DFT results

We ran DFT (PBEsol) on a freestanding sheet of GaSe (gallium(II) selenide) and found that its ionization potential is 5.85 eV.
When AuCu2Bi3 (space group P-3m1) is calculated with LDA (VWN), the density of states N(E) averaged over approximately EF ± 0.4 eV is 0.435 states/eV per atom.
When CoAu2InSn (space group P3m1, No. 156) is calculated with SevenNet-l3i5 (machine-learned potential) (remark: without LO-TO splitting), the highest-frequency Γ mode without LO–TO splitting is 141 cm-1.
When Sn2GeSi2 (space group R3m) (+1% biaxial strain in the (0001) plane) is calculated with DFT-LDA, the density of states N(E) averaged over approximately EF ± 0.2 eV is 0.024 states/eV per atom, the E(ε) − E(0) is 2.365 meV atom⁻¹ and the mean in-plane stress (negative in compression) is 1.485 GPa.
We ran r2SCAN meta-GGA on nitratine (nitrate of soda) (space group R-3c, No. 167) (remark: doubtful) and found that its hole conductivity effective mass (directional harmonic mean) is 6.783 m₀.
When Ta2NbN3 (space group Cm) is calculated with DFT-LDA, the V/N is 10.5 Å^3/atom.
When MgTaO3 (space group Pm-3m, No. 221) is calculated with SevenNet-0 (machine-learned potential), the V/N is 12.8 Å^3/atom.
When Ga2SeS (space group R3m) (at 4.5 GPa) is calculated with PBE+D3(BJ), the calculated band gap is 0.83 eV.
We ran DFT (PBE) on ordered Ta0.25Nb0.75C (space group P-6m2, No. 187) (under biaxial strain of +0.8% in the (0001) plane) and found that its mean in-plane stress (negative in compression) is 4.181 GPa.
When Zr3CN (space group R-3) (-1.6% uniaxial strain along [0001]) is calculated with r2SCAN+SOC, the density of states N(E) averaged over approximately EF ± 0.2 eV is 0.709 states/eV per atom.
We ran PET-OMAD-S (machine-learned potential) on HfZrTiN3 (space group Imm2, No. 44) (+1.6% [100] uniaxial strain) and found that its V/N is 11.0 Å^3/atom.
We ran EAM (force field) on PtPd4 (space group R-3m, No. 166) (+2% [0001] uniaxial strain) and found that its E(ε) − E(0) is 3.376 meV atom⁻¹ and its uniaxial stress σ (positive in tension) is 3.614 GPa.
When SbGa2Al3N6 (space group Cm, No. 8) is calculated with DFT (PBEsol) (remark: doubtful: the cells may differ in a second way, such as a distortion that only some of them made, so their differences needn't come from the stated change), the calculated band gap is 2.04 eV.
When Ga6PAs2Sb3 (space group Pm) is calculated with DFT (PBEsol), the bulk modulus B0 is 60 GPa.
When PdNiGe2 (space group Pmn21) (+5.4% shear strain between [100] and [001]) is calculated with PET-OMat-S (machine-learned potential), the E(ε) − E(0) is 7.782 meV atom⁻¹ and the shear stress σs is 2.987 GPa.
We ran TPSS on HfTiW2Mo2 (space group Imm2, No. 44) (under biaxial strain of -1% in the (001) plane) and found that its density of states N(E) averaged over approximately EF ± 0.2 eV is 0.481 states/eV per atom.
We ran DFT (PBEsol) on MnHg2Ga2 (space group Fmmm, No. 69) (under biaxial strain of -3.6% in the (001) plane) (remark: not the ground state) and found that its lattice parameter a is 5.689 Å, its b-axis lattice constant is 7.280 Å, its lattice parameter c is 9.072 Å, its density ρ is 10.53 g/cm3, its nearest-neighbor distance averaged over all atoms is 2.457 Å and its minimum first-shell distance around Hg is 2.677 Å.
We ran DFT (PBEsol) on LaBiSc2O6 (space group R32, No. 155) and found that its calculated band gap is 1.86 eV.
We ran PET-OMat-S (machine-learned potential) on CoNi2B3 (space group Amm2, No. 38) and found that its V/N is 8.0 Å^3/atom.
When SrCd2Sb2 (space group P-3m1, No. 164) is calculated with PBE+D3(BJ), the V/N is 30.1 Å^3/atom. Measurements on SrCd2Sb2 (P-3m1) find a volume of 30.04 Å³/atom (diffraction).
When Ta3V7C6 (space group P-62m, No. 189) is calculated with PET-MAD-S 1.6 (machine-learned potential), the lowest ω_opt(Γ) (< 0 if imaginary) is 95.97 cm-1.
We ran PET-MAD-S 1.6 (machine-learned potential) on Hf2TaCN2 (space group Pm, No. 6) (remark: without LO-TO splitting) and found that its highest-frequency Γ mode without LO–TO splitting is 644 cm-1.
When a freestanding sheet of AsNbSe4 is calculated with DFT (PBE) (remark: doubtful), the work function φ is 5.37 eV.
When W2MoGeSi5 (space group Fmm2, No. 42) is calculated with DFT-LDA, the V/N is 13.4 Å^3/atom.